[PBEsol] rhombohedral F6NiSb [R-3, no. 148], under 3 GPa pressure: cell volume per atom = 12.6 Å³ per atom
[PBEsol+SOC] tetragonal CoGa5U [P4/mmm, no. 123], uniaxial strain ∥ [001]: +2%: cell volume per atom = 16.6 Å³ per atom; vs experiment: unstrained CoGa5U (P4/mmm): volume = 17.24 Å³/atom (diffraction)
[r²SCAN+rVV10] monoclinic C6H8O2 [C2/c, no. 15], under 8 GPa pressure: cell volume per atom = 6.7 Å³ per atom; vs experiment: C6H8O2 (C2/c) at ambient pressure: volume = 9.31 Å³/atom (150 K, diffraction)
[r²SCAN] hexagonal NbS (niobium monosulfide) [P-6m2, no. 187]: cell volume per atom = 15.6 Å³ per atom; vs experiment: volume = 15.55 Å³/atom (diffraction)